FeSiP3O11 (R-3c): theory against experiment

Volume. Calculations give 12.27 Å³/atom with r2SCAN+U. Experiment gives 12.10 Å³/atom (diffraction).